Calculated properties

HSE06 run on Ga2In2AsSb3 [R3m] finished: calculated electronic band gap = 0.00 eV
BLYP run on lithium yttrium selenide (LiYSe2) [P-3m1] finished: calculated electronic band gap = 1.76 eV
HSE12s run on Pt4Sn [I4/m] finished: calculated electronic band gap = 0.00 eV
r²SCAN+D3(BJ) run on Hf2PtSe4Te2 [Cm] finished: calculated electronic band gap = 0.36 eV
r²SCAN+SOC run on Ag5Pt [Pmmm] finished: calculated electronic band gap = 0.00 eV
PBEsol run on white tin (Sn), (100)-plane biaxial strain: -1.2% finished: calculated electronic band gap = 0.00 eV; vs measured: unstrained Sn (I41/amd): band gap 0 eV (a metal, no gap)
DD-r²SCANH run on aluminum oxide (Al2O3) [R3m] finished: calculated electronic band gap = 8.00 eV; vs measured: Al2O3 (α, R-3c): band gap 8.8 eV (direct)
vdW-DF2 run on bismuth tantalum oxide (BiTaO4) [C2] (remark: doubtful) finished: calculated electronic band gap = 2.26 eV; vs measured: BiTaO4 (P-1): band gap 2.77 eV (powder, UV-visible diffuse reflectance)
HSE06 run on Sc3As2S [Immm], at p = 20 GPa finished: calculated electronic band gap = 0.00 eV
LDA run on lanthanum aluminum indium oxide (LaAlIn2O6) [R-3] finished: calculated electronic band gap = 2.61 eV
HSE06 run on Cu2InGaSe4 [I-4] finished: calculated electronic band gap = 1.11 eV
PBEsol run on Mg2Hf2GeO8 [C2] finished: calculated electronic band gap = 3.50 eV
DD-RSH-CAM+SOC run on Cd4SeTe3 [Pmm2] finished: calculated electronic band gap = 1.40 eV
TPSS run on titanium platinum silicide (TiPtSi) [P-62m] finished: calculated electronic band gap = 0.00 eV
HSE12 run on Al4P2AsSb [Amm2], +0.75% biaxial strain in the (001) plane finished: calculated electronic band gap = 1.37 eV
r²SCAN-L run on gallium aluminum phosphide (GaAl5P6) [P-4m2], at p = 1 GPa finished: calculated electronic band gap = 1.82 eV